- Zr2CO [C2/c]: r²SCAN volume 12.6 Å³/atom
- orthorhombic GeSe: r2SCAN+rVV10 volume 23.6 Å³/atom; vs measured: volume = 22.57 Å³/atom (diffraction)